K2CuAlF6 in Fm-3m was studied in HSE06, where its theoretical electronic band gap equals 3.79 eV.

Within r2SCAN, Sr$_{8}$Ca$_{7}$PdO$_{16}$ (strontium calcium palladium oxide) in #63 is found to have a D$_{calc}$ of 4.51 g/cm^3, a formation energy with respect to competing phases of 103 meV/atom and a cohesive energy (E$_{coh}$) of 5.30 eV atom⁻¹.

Within r2SCAN+rVV10, Rb6PtTe2 in Immm is found to have a D$_{calc}$ of 3.81 g/cm^3, a formation energy with respect to competing phases of 68 meV/atom and a cohesive energy (E$_{coh}$) of 2.56 eV atom⁻¹.

Sb2O5 in P21 was studied in HSE06, where its formation energy equals -1.24 eV atom⁻¹. Experiment gives Sb2O5 (C2/c) a formation enthalpy of -971.9 kJ/mol, or -1.439 eV/atom (298 K, Barin thermochemical tables).

Within r2SCAN, Fe$_{2}$Ge (iron germanide) in #57 is found to have a volume per atom of 12.7 A^3/atom.

Mg$_{12}$Cd$_{2}$SnTe$_{16}$ (magnesium cadmium tin telluride) in #44 was studied in r2SCAN+rVV10, where its magnetic moment per atom equals 0.00 μB/atom.

CdIn$_{2}$GeAs$_{4}$ in #121 was studied in the study of doping limits (r2SCAN+rVV10, against HSE06's band edges), where its E$_{CBM}$ − E$_{pin}$ for n-type doping equals -0.29 eV and its p-type pinning energy relative to the VBM equals 0.13 eV.

Within r2SCAN, Bi4HgW3O16 in Cc is found to have a D$_{calc}$ of 9.06 g/cm^3, a formation energy with respect to competing phases of 9 meV/atom and a cohesive energy (E$_{coh}$) of 5.09 eV atom⁻¹.

Cr$_{4}$C$_{3}$ (chromium carbide) in #221 was studied in r2SCAN, where its volume per atom equals 9.7 A^3/atom.

Within PBEsol, Ti$_{4}$N$_{5}$ (titanium nitride) in #87 is found to have a bulk modulus B$_{0}$ of 250 GPa.

The (112) surface of Cd14GeTe16 in Pmm2 was studied in r2SCAN+rVV10 (remark: may be polar), where its surface energy σ equals 0.39 J/m^2.

Within r2SCAN+rVV10, Sr$_{5}$Nb$_{2}$O$_{10}$ (strontium niobium oxide) in #5 is found to have a formation energy of -3.19 eV atom⁻¹.

Within r2SCAN+U, scaled to measurement, Mg3Si2O5(OH)4 in P31m is found to have a photoluminescence (PL) emission energy of divalent manganese from r2SCAN with a Hubbard U correction of 1.62 eV.

Within r2SCAN, the (130) facet of Ba$_{2}$Sc$_{2}$O$_{5}$ (barium scandium oxide) in #65 is found to have a surface energy σ of 0.83 J/m^2.

Within r2SCAN, LaSc(BO$_{3}$)$_{2}$ in #11 is found to have a volume per atom of 10.9 A^3/atom.

The (10$\bar{1}$0) facet of intermetallic MgHgAl in #164 was studied in r2SCAN, where its surface energy σ equals 0.38 J/m^2.

intermetallic TaW$_{4}$ in #87 was studied in PBEsol, where its D$_{calc}$ equals 19.02 g/cm^3, its formation energy with respect to competing phases equals 2 meV/atom and its DOS at E$_{F}$ equals 0.36 per eV per atom.

Nb$_{3}$Si$_{2}$S$_{6}$F$_{6}$ in #8 (scheme: MBD-FI, parts: layers) was studied in the tool for HSE06 with many-body dispersion, where its E$_{exf}$ (HSE06, no dispersion) equals -1.0 meV Å⁻².

Within r2SCAN, Hf$_{8}$CN$_{4}$ in #166 is found to have a volume per atom of 14.4 A^3/atom.

Ti3Sn2N2 in R-3m was studied in PBEsol, where its magnetic moment per atom equals 0.00 μB/atom.

CoMnScSbO$_{6}$ in #146 was studied in r2SCAN, where its bulk modulus B$_{0}$ equals 185 GPa.

Within PBEsol, the (210) facet of Ta$_{2}$Os$_{5}$GeB$_{2}$ in #127 is found to have a surface energy σ of 3.18 J/m^2.

Within r2SCAN, TiSiAs in #129 is found to have a volume per atom of 15.7 A^3/atom.

intermetallic CaLaRuSn in #62 was studied in r2SCAN, where its formation energy equals -0.46 eV atom⁻¹.

CeTh$_{3}$O$_{8}$ (cerium thorium oxide) in #221 was studied in r2SCAN, where its D$_{calc}$ equals 9.30 g/cm^3, its formation energy with respect to competing phases equals 6 meV/atom and its cohesive energy (E$_{coh}$) equals 7.78 eV atom⁻¹.

Within r2SCAN+U, Mg$_{3}$W$_{2}$O$_{8}$(O$_{2}$) in #15 is found to have a theoretical smallest direct gap of 1.87 eV.

Within HSE06, RbHoCdSe3 in Cmcm (remark: 4f levels left out) is found to have a theoretical smallest direct gap of 3.01 eV.

The (121) facet of La$_{3}$BN in #62 was studied in r2SCAN, where its E$_{vac}$ − E$_{F}$ equals 2.43 eV.

Within r2SCAN, ordered Sr$_{0.8}$Ca$_{0.2}$O in #10 is found to have a formation energy of -2.94 eV atom⁻¹.

ordered In$_{0.75}$Ga$_{0.25}$Sb in #215 was studied in the study of doping limits (r2SCAN+rVV10, against HSE06's band edges), where its E$_{CBM}$ − E$_{pin}$ for n-type doping equals -0.60 eV and its p-type pinning energy relative to the VBM equals -0.64 eV.

KTa3Si6N12 in P-62m was studied in r2SCAN, where its shear modulus equals 58 GPa and its E equals 148 GPa.

Cs$_{8}$Mg$_{32}$Sb$_{3}$As$_{21}$ in #123 was studied in r2SCAN, where its D$_{calc}$ equals 3.53 g/cm^3, its formation energy with respect to competing phases equals 15 meV/atom and its cohesive energy (E$_{coh}$) equals 2.80 eV atom⁻¹.